DFT results

Ag2CuO3 in C2/c, +1.5% uniaxial strain along [100] / GGA-PBEsol / lattice parameter a: 11.68 Å / cell length b: 4.511 Å / c lattice constant: 6.674 Å / density ρ: 6.970 g cm⁻³ / average nearest-neighbor distance: 1.977 Å / minimum first-shell coordination distance d_min of Cu: 1.900 Å
Ni2PbSb3O8 in Ama2 / PBE+U / lattice parameter a: 6.207 Å / cell length b: 12.10 Å / c lattice constant: 11.79 Å
NbV₃O₈ in C2/m / GGA-PBEsol / lattice parameter a: 9.211 Å / cell length b: 5.763 Å / c lattice constant: 4.616 Å / density ρ: 5.065 g cm⁻³ / average nearest-neighbor distance: 1.937 Å / conventional unit cell angle β: 90.25 deg
Sn₄S₂TeSe in Pm / GGA-PBEsol / lattice parameter a: 4.518 Å / cell length b: 4.119 Å / c lattice constant: 11.38 Å / density ρ: 5.845 g cm⁻³ / average nearest-neighbor distance: 2.685 Å / conventional unit cell angle β: 90.62 deg
ScGaN₂ in R-3m, biaxial ε∥ = +1%, (10-10) plane / GGA-PBE / lattice parameter a: 3.131 Å / c lattice constant: 15.10 Å / density ρ: 5.496 g cm⁻³ / average nearest-neighbor distance: 2.157 Å / minimum first-shell coordination distance d_min of N: 2.137 Å / first-shell N bond distance (max.): 2.242 Å
FeSe in Cmme, +1.2% biaxial strain in the (001) plane / rev-vdW-DF2 / lattice parameter a: 5.147 Å / cell length b: 5.242 Å / c lattice constant: 5.504 Å / density ρ: 6.031 g cm⁻³ / average nearest-neighbor distance: 2.333 Å / minimum first-shell coordination distance d_min of Se: 2.333 Å [experimental value: FeSe (Cmme): a = 5.309, b = 5.331, c = 5.487 Å (50 K, neutron powder diffraction, on the paper's own axes); unstrained FeSe (P4/nmm): density 6.7 g/cm³ (300 K)]
PtPdSe₄ in P2₁/c, at 1.5 GPa / rev-vdW-DF2 / lattice parameter a: 5.888 Å / cell length b: 5.964 Å / c lattice constant: 7.037 Å / density ρ: 8.298 g cm⁻³ / average nearest-neighbor distance: 2.465 Å / minimum first-shell coordination distance d_min of Se: 2.453 Å
Nb₃W₃C₅ in Cm, biaxial ε∥ = -0.8%, (001) plane / r²SCAN / lattice parameter a: 5.359 Å / cell length b: 9.348 Å / c lattice constant: 5.406 Å / density ρ: 11.60 g cm⁻³ / average nearest-neighbor distance: 2.113 Å / minimum first-shell coordination distance d_min of Nb: 2.098 Å
Ga2SeS in P-6m2, -3.6% biaxial strain in the (0001) plane / r²SCAN+rVV10 / lattice parameter a: 3.535 Å / c lattice constant: 16.13 Å / density ρ: 4.766 g cm⁻³ / average nearest-neighbor distance: 2.358 Å / minimum first-shell coordination distance d_min of Ga: 2.316 Å / first-shell Ga bond distance (max.): 2.433 Å
LaBiFe₂O₆ in R3, spin polarisation off / r²SCAN / lattice parameter a: 5.420 Å / c lattice constant: 13.03 Å / density ρ: 8.352 g cm⁻³ / average nearest-neighbor distance: 2.019 Å
B20 CoSi in P213, +2.4% biaxial strain in the (111) plane / GGA-PBEsol / lattice parameter a: 4.433 Å / density ρ: 6.640 g cm⁻³ / average nearest-neighbor distance: 2.306 Å / minimum first-shell coordination distance d_min of Si: 2.269 Å / first-shell Si bond distance (max.): 2.790 Å / strain component in the direction normal to (111): -1.630 % [experimental value: unstrained CoSi (B20, P213): density 6.5 g/cm³; unstrained CoSi (FeSi type (B20), P213): a = 4.447 Å (X-ray diffraction)]
NaAgNb₂O₆ in R3, at 2 GPa / GGA-PBEsol / lattice parameter a: 5.465 Å / c lattice constant: 13.69 Å / density ρ: 5.808 g cm⁻³ / average nearest-neighbor distance: 1.992 Å / average nearest-neighbor distance at the 6-coordinate Ag site: 2.529 Å
rhombohedral antimony, biaxial ε∥ = +1.2%, (0001) plane / GGA-PBE / lattice parameter a: 4.430 Å / c lattice constant: 11.35 Å / density ρ: 6.293 g cm⁻³ / average nearest-neighbor distance: 2.969 Å / minimum first-shell coordination distance d_min of Sb: 2.969 Å / first-shell Sb bond distance (max.): 2.969 Å [experimental value: unstrained Sb (A7, R-3m): a = 4.3, c = 11.24 Å (hexagonal axes), density 6.62 g/cm³]
CrB-type calcium monosilicide, ε_[010] = -3%, uniaxial / GGA-PBE / lattice parameter a: 4.582 Å / cell length b: 10.44 Å / c lattice constant: 3.924 Å / density ρ: 2.412 g cm⁻³ / average nearest-neighbor distance: 2.745 Å / minimum first-shell coordination distance d_min of Ca: 3.042 Å [experimental value: CaSi (Cmcm): a = 4.59, b = 10.795, c = 3.91 Å (diffraction, on the paper's own axes); unstrained CaSi (Cmcm): density 2.39 g/cm³]
Mn₃Ni₂AgP₃ in Amm2, biaxial ε∥ = -0.8%, (001) plane / GGA-PBEsol / lattice parameter a: 3.398 Å / cell length b: 9.930 Å / c lattice constant: 6.356 Å / density ρ: 7.478 g cm⁻³ / average nearest-neighbor distance: 2.249 Å / minimum first-shell coordination distance d_min of Ag: 2.387 Å
GeSiN2O in Cm / GGA-PBEsol / lattice parameter a: 5.637 Å / cell length b: 9.111 Å / c lattice constant: 4.994 Å / density ρ: 3.748 g cm⁻³ / average nearest-neighbor distance: 1.712 Å / conventional unit cell angle β: 90.50 deg